Calculated properties

Cd2 Ge1 N4 Si1 (I-4, tetragonal), using the Zn2GeSiN4 cell parameters by evGW0@r2SCAN -> calculated Eg^dir 3.841 eV
Mn4 Nb1 Ti1 (F-43m, cubic), using the HfTiMn4 cell parameters by LDA -> magnetic moment per atom 0.00 μB/atom
Al1 Mo1 Ta1 Ti1 (F-43m, cubic) by AM05 (remark: doubtful) -> average band velocity magnitude at EF 2.291 10⁵ m/s
Al1 Lu1 O7 Si2 (C2, monoclinic) by BLYP (remark: doubtful) -> harmonic average of the effective mass of holes over crystal directions 2.916 m0
F6 Fe1 Mg1 (R-3, rhombohedral) by PBEsol+SOC -> maximum local spin moment 3.245 μB, maximum absolute local orbital moment 0.004 μB
P4 Si3 (P63/m, hexagonal) by BEEF-vdW -> atomic volume 21.7 Å³ per atom
Pb3 Te5 Zn2 (I-4m2, tetragonal), using the Zn2Hg3Te5 cell parameters by HSE06 -> calculated bandgap 0.42 eV
Nb4 Ni5 Ru1 Ti2 (I4mm, tetragonal) by GGA-PBEsol -> polycrystalline transverse sound velocity 2.610 km s⁻¹, elastic-constant Debye temperature TD 365.3 K
tetragonal scheelite BiVO4 (I41/a), +2% biaxial strain in the (001) plane, other dimensions held by DD-r2SCANH -> calculated bandgap 3.65 eV
Al1 Cs1 H6 Na1 Rb1 (F-43m, cubic), +1% equibiaxial strain in (001), other strain components zero by LDA -> calculated bandgap 1.98 eV
Se1 Te7 W4 (Cm, monoclinic), -1.6% uniaxial strain parallel to [001] by rVV10 (remark: without LO-TO splitting) -> highest Γ-point phonon frequency 248 1/cm
Al4 As4 In1 Sb1 (R3m, rhombohedral), (11-20) plane strained biaxially by +1% by r²SCAN -> ΔE vs. the undeformed cell 2.197 meV per atom, mean in-plane normal stress in the tension-positive convention 1.382 GPa
Al1 As2 Ga2 In1 Sb2 (Cm, monoclinic) by LDA (remark: without LO-TO splitting) -> highest Γ-point phonon frequency 340 1/cm
Ga3 Ir1 Rh2 (P4/mmm, tetragonal) by PET-OMat-S (machine-learned potential) -> incompressibility 187 GPa
GeS2 (P42/nmc), +3.6% shear strain between [100] and [001] by rev-vdW-DF2 -> ΔE vs. the undeformed cell 1.060 meV per atom, shearing stress (τ) 0.415 GPa
As1 Ba2 (Fm-3m, cubic) by HSE06 -> calculated bandgap 0.00 eV
Co1 Sc1 Zn1 Zr1 (P4mm, tetragonal) by PET-OMat-S (machine-learned potential) (remark: without LO-TO splitting) -> highest Γ-point phonon frequency 235 1/cm
Ba3 Cd1 Rh6 Zn2 (C2/m, monoclinic) by r2SCAN+SOC (remark: doubtful: it includes the strain energy of another functional's geometry) -> enthalpy of mixing ΔH_mix from the R-3m end members BaRh2Zn and BaRh2Cd 8.156 meV per atom
S1 Se5 Ti2 Zr1 (Cm, monoclinic) by HSE06+D3(BJ) -> ΔEf -1.40 eV/atom
cubic Na3Sb by GGA-PBEsol -> atomic volume 25.7 Å³ per atom; vs experimental value: Na3Sb (P63/mmc): volume 29.48 Å³/atom (diffraction)
KBaP (F-43m) by SCAN -> me* 0.27 m0
Ge1 Mg4 Se5 (I4/m, tetragonal), (001) plane strained biaxially by +1.5% by r²SCAN -> calculated Eg^dir 1.511 eV
MoZr2Se3Te3 (Cm) by HSE06 (remark: not the ground state; doubtful: it includes the strain energy of another functional's geometry) -> ΔEf -0.93 eV/atom
Ti2WSi6 (C222) by WC -> DOS within ~0.2 eV of EF 0.276 states/eV per atom